According to MACE-MPA-0 (machine-learned potential), Cd2BiAsTe6 in P31m has a formation energy of -0.11 eV/atom.
At the DFT-PBEsol level, Pb2SSe in P3m1 (remark: doubtful) shows a formation energy of -0.41 eV/atom.
In experiments on Ti2N (P42/mnm), the formation enthalpy is -397.4 kJ/mol (handbook value quoted as experimental). According to DFT-PBE, delta′-dititanium nitride (remark: doubtful: it includes the strain energy of another functional's geometry) has a formation energy of -1.33 eV/atom.
According to AM05, RbLaHf2S6 in P4/mmm (remark: doubtful: it includes the strain energy of another functional's geometry) has a formation energy of -1.55 eV/atom.
At the SevenNet-l3i5 (machine-learned potential) level, ordered Ta0.25Nb0.75S2 in P2/m (remark: doubtful: it includes the strain energy of another functional's geometry) shows a formation energy of -0.97 eV/atom.
At the rVV10 level, ordered HfS0.5Se1.5 in P3m1 (remark: doubtful: it includes the strain energy of another functional's geometry) shows a formation energy of -1.40 eV/atom.
According to DFT-r2SCAN, ordered ZnS0.5Se0.5 in Pmn21 has a formation energy of -0.91 eV/atom.
In experiments on Bi2SeTe2 (R-3m), the formation enthalpy is -112 kJ/mol. At the DFT (LDA) level, Bi2SeTe2 in C2/m shows a formation energy of -0.15 eV/atom.
At the DFT-PBE level, BIT (Bi4Ti3O12) in C2/m shows a formation energy of -2.09 eV/atom.
Measurements on CrN (Fm-3m) find a formation enthalpy of -29.8 kcal/mol (298 K). At the DFT-PBE level, chromium(III) nitride (CrN) in I4/mmm (remark: doubtful: it includes the strain energy of another functional's geometry) shows a formation energy of -0.15 eV/atom.
At the PET-MAD-S 1.6 (machine-learned potential) level, TiW4 in C2/m shows a formation energy of -0.10 eV/atom.
According to vdW-DF, PdNiGe2 in Pmn21 has a formation energy of -0.19 eV/atom.
At the MACE-MPA-0 (machine-learned potential) level, ZrNb3 in P2/m shows a formation energy of 0.05 eV/atom.
At the MACE-MPA-0 (machine-learned potential) level, WMoS3Se in P3m1 (remark: doubtful: it includes the strain energy of another functional's geometry) shows a formation energy of -0.74 eV/atom.
According to DFT (LDA), ordered W0.5Mo0.5O3 in P4mm has a formation energy of -2.34 eV/atom.
According to SevenNet-l3i5+D3(BJ) (machine-learned potential), lanthanum silver oxysulfide (LaAgOS) in P3m1 has a formation energy of -1.79 eV/atom.